| crystal | space group | system | method | remark | result | measured |
|---|---|---|---|---|---|---|
| Sc2InAlN4 | R-3m | +1.5% biaxial strain in the (0001) plane, other dimensions held | DD-r2SCANH | - | theoretical smallest direct gap 3.455 eV | - |
| Zn3STe2 | P3m1 | - | PET-OMat-S (machine-learned potential) | without LO-TO splitting | top optical phonon 284 cm⁻¹ | - |
| VLiNaKTe4 | I-4 | - | r2SCAN | - | lowest optical phonon at the zone centre (negative if imaginary) 33.90 cm⁻¹ | - |
| Ga2NiZr6 | P-62m | pressure: 2 GPa | r2SCAN | - | change in volume -1.694 % | - |
| HfSn2SiO6 | R3 | - | rVV10 | without LO-TO splitting | top optical phonon 670 cm⁻¹ | - |
| gurimite (V2Ba3O8) | - | ε_biax = -1.5% in the (0001) plane | BLYP | - | theoretical band gap 3.6 eV | unstrained V2Ba3O8 (R-3m): band gap = 3.8 eV (powder, diffuse reflectance) |
| LaAuS2 | P21/m | +2.4% uniaxial strain along [100] | HSEsol | - | theoretical smallest direct gap 2.253 eV | - |
| Zn5S2Se3 | R-3m | - | PBEsol | - | density of states within about 0.2 eV of the Fermi level 0.249 states/eV per atom | - |